Calculated properties

When Cu2SnMoS6 in R3 is calculated with GGA-PBE, the density of states within about 0.2 eV of the Fermi level is 0.333 states/eV per atom.
When GeLi2S3 in Cmc21, orthorhombic is calculated with MACE-MPA-0+D3(BJ) (machine-learned potential), the bulk modulus is 40 GPa.
When ordered Cd0.5Zn0.5S in P3m1, trigonal (biaxial ε_∥ = -2%, (11-20) plane) is calculated with GGA-PBEsol, the lattice constant a is 3.901 Å, the lattice constant c is 6.401 Å, the density is 4.666 g/cm³, the mean distance to the nearest neighbour is 2.354 Å, the shortest distance from Cd to its first shell of neighbours is 2.470 Å and the longest distance from Cd to its first shell of neighbours is 2.491 Å.
When ordered In0.2Ga0.8As in I-4m2, tetragonal (biaxial ε_∥ = -3%, (110) plane) is calculated with r²SCAN+D3(BJ), the computed smallest direct gap is 0.754 eV. In experiments on In0.2Ga0.8As (alloy, F-43m), the band gap is 1.13 eV (film, 300 K, direct, epitaxial single crystal on (100) GaAs, n = 1e17 to 1e18 cm-3, electroreflectance).
We ran PET-OMat-S (machine-learned potential) on LaNi2Si3 (lanthanum nickel silicide) in P6/mmm, hexagonal and found that its lowest optical phonon at the zone centre (negative if imaginary) is 117.1 cm⁻¹.
When the Hf-Nb-Cr-Mo compound HfNbCr2Mo4 in P4/mmm, tetragonal (uniaxially strained by -1% along [001]) is calculated with GGA-PBEsol, the volume is 14.9 Å³/atom.
We ran PET-OMAD-S (machine-learned potential) on SnSi7C8 in R3m (remark: without LO-TO splitting) and found that its top optical phonon is 896 cm-1.
When the Nb-Cu compound NbCu in P4/mmm, tetragonal is calculated with GGA-PBEsol, the energy of formation is 0.09 eV/atom.
We ran GFN1-xTB (tight binding) on ordered W0.5Mo0.5S2 in P-6m2, hexagonal (uniaxially strained by +2.4% along [11-20]) and found that its volume is 17.6 Å³/atom.
We ran PET-OMat-S (machine-learned potential) on the Au-Cu-Sn compound Au3Cu3Sn2 in Amm2, orthorhombic (uniaxially strained by -4.5% along [010]) and found that its energy relative to the unstrained cell is 4.102 meV/atom and its uniaxial stress, positive in tension is -1.236 GPa.
When ordered ZnSe0.5Te0.5 in P3m1, trigonal (uniaxially strained by +2% along [0001]) is calculated with DFT-LDA, the lowest optical phonon at the zone centre (negative if imaginary) is 45.77 cm⁻¹.
We ran GGA-PBEsol on Ge3N4 in I-43d (+1.5% biaxial strain in the (111) plane) and found that its mean electron mass is 0.20 m_e.
We ran r2SCAN meta-GGA on the Co-Ni compound Co3Ni in P2/m, monoclinic and found that its density of states within about 0.2 eV of the Fermi level is 0.757 states/eV per atom, its spin polarisation near the Fermi level is -64.99 % and its largest spin moment on one atom is 1.838 μB.
When ZnSnO3 (zinc tin oxide) in C2/m, monoclinic (biaxial ε_∥ = -0.8%, (100) plane) is calculated with PET-OMat-S (machine-learned potential), the volume is 12.7 Å³/atom.
We ran rSCAN on LiO2Sb in P4mm, tetragonal (uniaxially strained by -0.8% along [110]) and found that its computed band gap is 1.65 eV.
We ran GGA-PBE on rock-salt HfN (under an applied pressure of 1.5 GPa) and found that its volume is 11.7 Å³/atom. Experiment gives HfN (Fm-3m) at ambient pressure a volume of 11.53 Å³/atom (diffraction).